Computed values

NaInS2 in I-42d; r2SCAN; E$_{form}$ -1.1 eV per atom
FePt in R-3m; SCAN+rVV10; calculated band gap 0.0 eV [expt.: FePt (P4/mmm): band gap = 0 eV (metallic, no gap)]
rhombohedral ZrGeO$_4$ in R-3m; LAK; volume per atom 10 Å3/atom [expt.: ZrGeO4 (I41/a): volume = 10.41 Å³/atom (diffraction)]
In5BP5Sb in Pmm2; r2SCAN; volume per atom 24 Å3/atom
α-SnSe in Pnma, +3.38% shear strain between [010] and [001]; HSE06; calculated band gap 1.1 eV [expt.: unstrained SnSe (orthorhombic GeS type, Pnma): band gap = 0.9 eV]
Sr4Ag4AsPBi2 in P3m1; HSE06; calculated band gap 0.0 eV
orthorhombic titanium molybdenum germanide (Ti$_2$MoGe$_6$) in C222, keeping the V$_2$MoGe$_6$ lattice; r2SCAN+D3(BJ); calculated band gap 0.0 eV
Co3Pt2 in P-3m1, +0.75% biaxial strain in the (0001) plane; PBEsol+DMFT; largest paramagnetic-state d-shell local moment at long times 1.198 Bohr magnetons; largest unscreened (instantaneous) d-shell local moment 1.766 Bohr magnetons; quasiparticle mass enhancement 1/Z 2.434
Ba2TeSe2 in I4/mmm; WC; calculated minimum direct energy gap 1.446 eV
orthorhombic magnesium cadmium zinc selenide (MgCdZn$_3$Se$_5$) in Imm2; PET-MAD-S 1.6 (machine-learned potential); lowest optical phonon frequency at Γ (imaginary shown as negative) 40.52 1/cm
alpha-GeS, +5.4% shear, axes [010] and [001]; r2SCAN+rVV10; calculated band gap 1.1 eV [expt.: unstrained GeS (Pnma): band gap = 1.59 eV (single crystal, room-temperature absorption)]
hexagonal plutonium ruthenium boride (PuRu$_3$B$_2$) in P6/mmm; AM05; net magnetic moment μ 0.7 Bohr magnetons per atom